Simulation summary

According to HSE06, Ag2TaNbO6 (R3) has a calculated band gap of 3.29 eV. At the HSE06 level, Sb2Se2S (R-3m, rhombohedral) shows a calculated band gap of 0.31 eV. Experimentally, Sb2Se2S (alloy, Pnma) has a band gap of 1.25 eV (nanostructure, optical absorption). At the HSE06 level, BaSbF5 (Pbcm) shows a calculated band gap of 6.12 eV. At the HSE06 level, the molybdenum selenide MoSe2 (P-6m2, hexagonal) shows a calculated band gap of 1.41 eV. Experiment gives MoSe2 (P-6m2) an optical gap of 1.55 eV (film, 1 layer, photoluminescence peak). According to HSE06, ZrSnSi2Se6 (P-31c) has a calculated band gap of 1.54 eV. According to HSE06, Mg2Hg2Te3I2 (I-4m2) has a calculated band gap of 1.55 eV. At the r2SCANh level, the cerium bismuth oxide CeBi6O12 (P1, triclinic) shows a calculated band gap of 2.28 eV. At the HSE06 level, the barium titanium oxide BaTi6O13 (P-1, triclinic) shows a calculated band gap of 4.31 eV.